| formula | symmetry | system | experimental value | functional | remark | result |
|---|---|---|---|---|---|---|
| Li2AgMnCl6 | P1 | neutral Mn-on-Li antisite (site 2 of 2), 30-atom cell, from the pure elements | - | PBEsol | - | formation energy 1.65 eV |
| LaAu9Zn3 | P-1 | neutral Au vacancy (12-fold site), 26-atom cell, from the pure elements | - | WC | doubtful: it includes the strain energy of another functional's geometry | formation energy 1.36 eV |
| GeAsSe | C2/m, No. 12 | sheet, 1 ML | - | r²SCAN+D3(BJ) | - | ionization energy 4.91 eV |
| FeTi2Ta | Ama2, No. 40 | - | - | HSE06 | - | density of states within about 0.4 eV of the Fermi level 0.581 states/eV per atom |
| TiPdNiAl | F-43m | neutral Ti vacancy, 32-atom cell, from the pure elements | - | r2SCAN | - | formation energy 1.42 eV |
| MnFe3PtNi3 | P4mm | - | - | HSE06 | doubtful: it includes the strain energy of another functional's geometry | formation energy -0.28 eV per atom |
| NiMg5 | P4/mmm, No. 123 | (110) surface plane, 8.8 Å thick | - | r²SCAN+rVV10 | - | work function 3.82 eV |
| LuYF6 | Fm-3m, No. 225 | - | - | WC | doubtful: it includes the strain energy of another functional's geometry | energy of mixing from LuF3 and YF3 in the Pm-3m structure -0.314 meV/atom |
| CoCr3Te8 | C2/m, No. 12 | sheet, 1 ML | - | HSE06 | - | magnetic moment 0.70 μB per atom |
| Pd4Mn | I4/m, No. 87 | (110) surface plane, 4.3 Å thick | - | r2SCAN | not the ground state | magnetic moment 1.05 μB per atom |
| Sn2Pd8Pt | Immm, No. 71 | (001) surface plane, 5.9 Å thick | - | LDA | doubtful | density of states within about 0.2 eV of the Fermi level 0.849 states/eV per atom |
| InTlF3 | I4/mmm, No. 139 | (100) surface plane, 8.6 Å thick | - | LDA | - | calculated band gap 2.29 eV |
| BiCu2YO2Se2 | P4mm, No. 99 | bromine dopant on a selenium site (site 1 of 2), 1/8 substitution | - | LDA | doubtful: it includes the strain energy of another functional's geometry | substitution energy 0.36 eV |
| Cd3ZnPt4Hf4 | P-1, No. 2 | - | - | PET-OMat-S (machine-learned potential) | - | volume 18.6 Å³ per atom |
| FeCaSbO5 | C2/c, No. 15 | manganese dopant on an iron site, 1/4 substitution | - | r²SCAN+rVV10 | - | substitution energy -0.49 eV |
| Ag2Au | I4_1/amd, No. 141 | neutral silver-on-gold antisite defect, periodic cell with 24 atoms | - | r2SCAN | - | mean outward shift of the defect site's first shell of neighbours -0.001 Å; largest shift of a host atom 0.014 Å |
| MoCo2Al | Fm-3m | (110) surface, 8.2 Å film | - | PBEsol | - | work function 4.77 eV |
| Y4As3Te | P63/mmc | - | - | LDA | - | density of states within about 0.4 eV of the Fermi level 0.259 states/eV per atom |
| InCuTe2 | I-42d, No. 122 | bismuth dopant on a tellurium site, 1/16 substitution | undoped InCuTe2 (I-42d): band gap 0.95 eV | r2SCAN | - | calculated widest gap near the Fermi level 0.216 eV |
| Al3IrCa3Si2 | P-62m, No. 189 | (10-10) surface plane, 11.8 Å thick | - | r²SCAN+rVV10 | - | work function 2.98 eV |
| Al4BaSeS6 | Pm, No. 6 | close dopant pair | - | DD-RSH-CAM | - | calculated widest gap near the Fermi level 4.628 eV; calculated gap between filled and empty levels 4.628 eV |
| ZrSeTe | - | sheet | - | r2SCAN | - | lattice constant a 3.921 Å; height between the outermost atoms 3.301 Å |
| cubic SnBaO3 | - | neutral barium interstitial, 40-atom supercell, referenced to the pure elements | - | PBEsol | - | formation energy 8.39 eV |
| Zr6NbMoC8 | C2/m | - | - | optPBE-vdW | - | density of states within about 0.4 eV of the Fermi level 0.263 states/eV per atom |
| Sn5AuP4 | I4/mmm, No. 139 | (100) surface plane, 7.8 Å thick | - | PBEsol | doubtful | density of states within about 0.2 eV of the Fermi level 0.396 states/eV per atom |
| AlGa2Mn3 | Cmmm, No. 65 | (010) surface plane, 11.4 Å thick | - | r2SCAN | - | density of states within about 0.2 eV of the Fermi level 0.423 states/eV per atom; spin polarisation near the Fermi level -39.76 %; largest spin moment on one atom 3.913 μB |
| Cu10Sn3 | P63/m | Cd substituting for Sn, 1 in 6 | - | r2SCAN | doubtful | substitution energy -0.12 eV |
| AlW4Ta5 | P4/mmm, No. 123 | (101) surface plane, 9.6 Å thick | - | HSE12s | - | calculated band gap 0.00 eV |
| GeSc2Te4 | I-4m2, No. 119 | (100) surface plane, 8.8 Å thick | - | LDA | - | electron affinity 4.52 eV |
| VWFe2 | P4/mmm | (110) surface, 3.9 Å film | - | PET-OMat-S (machine-learned potential) | - | surface energy 2.72 J/m² |
| AlAg5 | - | (10-10) film, ~9 Å thick ({11-20} of the parent hexagonal lattice), outermost Ag replaced by Cu | - | PBEsol | - | work function 4.57 eV |
| Ga2In4PdLa | P4/mmm, No. 123 | - | - | HSE06 | - | density of states within about 0.4 eV of the Fermi level 0.246 states/eV per atom |